First-principles data

## zinc-blende BP, biaxially strained by -1.2% in the (111) plane
evGW0@PBEsol results
computed minimum direct band gap: 4.266 eV
experimental value: BP (F-43m): smallest direct gap = 4.25 eV (film, photo- and electroreflectance)

## Cu2Ga2SeS3 (space group C2)
GGA-PBEsol results
hole conductivity effective mass (directional harmonic mean): 0.277 m₀
VRH shear modulus G: 36.18 GPa
VRH Young's modulus: 94.79 GPa
maximum zone-centre vibrational frequency of the computational cell: 345.7 cm⁻¹
ΔE_mix vs. I-42d CuGaSe2 and I-42d CuGaS2: 4.484 meV/atom
Voigt-Reuss-Hill Poisson ratio ν_VRH: 0.310

## ZnC2N2S2 (space group C2/m)
r2SCAN+rVV10 results
mean atomic volume: 17 Å³ per atom

## CsYS2 (space group R-3m, no. 166)
GGA-PBEsol results
mean atomic volume: 28 Å³ per atom

## InAl3As2Sb2 (space group R3m)
r2SCAN+SOC results
computed band gap: 0.6 eV

## HfZr3C2As2 (space group P3m1, no. 156)
vdW-DF3-opt1 results
density of electronic states g(E) within roughly 0.2 eV on either side of the Fermi level: 0.554 states/eV per atom

## Ba2AuAs (space group R-3m, no. 166)
GGA-PBEsol results
compression modulus: 28 GPa

## AgSn2 (space group Fm-3m, no. 225)
GGA-PBEsol results
E_f: 0.0 eV atom⁻¹

## YNi4Ga (space group Cmmm, no. 65)
GAM results
density of electronic states g(E) within roughly 0.2 eV on either side of the Fermi level: 0.581 states/eV per atom

## TaV3CN3 (space group P4mm, no. 99)
PET-OMat-S (machine-learned potential) results
remark: without LO-TO splitting
highest Γ-point phonon frequency: 657 cm⁻¹

## Ag2Al2TeSe3 (space group C2, no. 5)
LDA results
E_f: -0.5 eV atom⁻¹

## NbNi2Cu (space group I4/mmm, no. 139)
LAK results
mean atomic volume: 13 Å³ per atom

## Mo7Ge (space group Pm-3)
r²SCAN results
ρ: 9.960 g cm⁻³
average nearest-neighbor distance: 2.547 Å
length of lattice vector a: 4.988 Å
first-shell ⟨d⟩ at the Mo site: 2.885 Å

## MnAu5 (space group Cmmm, no. 65), constrained to the MnPd5 lattice
r2SCAN+rVV10 results
density of electronic states g(E) within roughly 0.2 eV on either side of the Fermi level: 0.328 states/eV per atom
spin polarization P close to the Fermi level: -18.80 %
largest local magnetic moment (spin contribution): 4.188 μB

## Ge2STe (space group Cm), -0.5% biaxial strain in the (001) plane
GGA-PBEsol results
E_strained − E_unstrained: 0.284 meV/atom
average in-plane normal stress (+ tensile, − compressive): -0.399 GPa

## Ba4NaCuO6 (space group C2/m, no. 12)
vdW-DF3-opt2 results
mean atomic volume: 18 Å³ per atom